Computed values

Within HSE06, K4Zn3CdO6 (P1, No. 1) is found to have a calculated bandgap of 2.73 eV. Within PBE0, In3AlGaAs5 (Cm, No. 8) is found to have a calculated bandgap of 1.56 eV. Within PBE0@PBE, a (001)-oriented surface of MgTa2O6 (P4_2/mnm, No. 136) (4.6 Å thick film) is found to have a calculated bandgap of 4.38 eV. As measured, bulk MgTa2O6 (P42/mnm) has a band gap of 4.28 eV (absorption edge in optical transmission). A (11-20)-oriented surface of In2CS (P3m1, No. 156) (7.6 Å thick film) was studied in rVV10, where its calculated bandgap equals 0.44 eV. Within r2SCAN+rVV10, TiGe2O6 (C2, No. 5) is found to have a calculated bandgap of 4.74 eV. Ge was studied in B3LYP, where its calculated bandgap equals 0.47 eV. A film with its surfaces parallel to the (11-20) planes of YAlO3 (around 11 Å in thickness) was studied in HSE06@PBE, where its calculated bandgap equals 5.62 eV. Hf2TiC3 (Immm) was studied in WC, where its calculated bandgap equals 0.00 eV. Within HSEsol, ordered AlSb0.25As0.75 (P-43m, No. 215) is found to have a calculated bandgap of 1.34 eV. LiC (Immm) was studied in r2SCAN, where its calculated bandgap equals 3.66 eV. Within PBEsol, fluorite MgF2 is found to have a calculated bandgap of 6.00 eV. In the lab, MgF2 (P42/mnm) shows a band gap of 12.2 eV. Within PBE0@PBE, a (10-10)-oriented surface of 2H-AlP (6.7 Å thick film) is found to have a calculated bandgap of 3.23 eV. As measured, bulk AlP (F-43m) has a band gap of 2.45 eV (300 K, indirect absorption edge).